Simulation summary

With r2SCAN+rVV10, we obtain for CsGeScSe4 (space group I-4, No. 82) a V/N of 32.4 Å^3/atom. Calculations on Ca2FFeMnNb2O11Sr2 (space group Cc, No. 9) with r2SCAN yield a V/N of 12.5 Å^3/atom. Calculations on MgSn2Sb2 (space group P-3m1) (no spin) with r2SCAN+rVV10 yield a V/N of 30.7 Å^3/atom. Calculations on Ag3GeInO5 (space group P-1, No. 2) with r2SCAN yield a V/N of 14.2 Å^3/atom. In experiments on MgS4Sc2 (Fd-3m), the volume is 21.43 Å³/atom (diffraction). With r2SCAN, we obtain for MgS4Sc2 (space group C2/m, No. 12) a V/N of 20.6 Å^3/atom. With r2SCAN+rVV10, we obtain for As2TeZr2 (space group P2/m, No. 10) (no spin) a V/N of 24.7 Å^3/atom. With r2SCAN, we obtain for Ge5Pt4 (space group Pnma, No. 62) a V/N of 17.2 Å^3/atom. Calculations on Cl2N2S3 (space group P21, No. 4) (no spin) with r2SCAN+rVV10 yield a V/N of 20.9 Å^3/atom. In the lab, Sb2O3 (Fd-3m) shows a volume of 17.17 Å³/atom (diffraction). Calculations on Sb2O3 (space group Fd-3m) (no spin) with r2SCAN+rVV10 yield a V/N of 17.1 Å^3/atom. Calculations on Ag2GeHfO5 (space group Pnma, No. 62) with r2SCAN yield a V/N of 12.2 Å^3/atom. With r2SCAN, we obtain for Rb3SiTe3 (space group C2/m, No. 12) a V/N of 41.6 Å^3/atom. Calculations on Bi2CuInO6 (space group P-1, No. 2) with HSE06+D3 yield a V/N of 13.1 Å^3/atom. Calculations on SiTa (space group C2/m, No. 12) with r2SCAN yield a V/N of 15.4 Å^3/atom. Calculations on Pb3Sb2 (space group R-3m) (no spin) with r2SCAN+rVV10 yield a V/N of 32.5 Å^3/atom. With r2SCAN+rVV10, we obtain for AlP2Sc (space group Pnma, No. 62) a V/N of 20.1 Å^3/atom. Calculations on Cu2Hg2Se5Si (space group Cc, No. 9) with r2SCAN+rVV10 yield a V/N of 23.5 Å^3/atom. When Ba3S7Zr2 (P42/mnm) is measured, the volume is 26.32 Å³/atom (153 K, diffraction). Calculations on Ruddlesden-Popper Ba3S7Zr2 (space group P42/mnm, No. 136) with r2SCAN+rVV10 yield a V/N of 26.6 Å^3/atom. With r2SCAN, we obtain for GaN5SiTi2 (space group C2/c, No. 15) a V/N of 10.5 Å^3/atom. Calculations on AuBaInO4 (space group P2/c, No. 13) with r2SCAN yield a V/N of 17.1 Å^3/atom. With r2SCAN+rVV10, we obtain for Te2SO3 (space group P1) a V/N of 20.4 Å^3/atom. Calculations on Ga2O6SnV (space group R3, No. 146) with r2SCAN+U yield a V/N of 10.6 Å^3/atom. With r2SCAN, we obtain for LaHfFe2 (space group Pmm2) a V/N of 20.6 Å^3/atom. Calculations on ordered Mg0.5Hg0.5Se (space group Pmn21, No. 31) with r2SCAN+rVV10 yield a V/N of 27.4 Å^3/atom. With r2SCAN, we obtain for Fe6Mn2Ta (space group R-3, No. 148) a V/N of 12.9 Å^3/atom.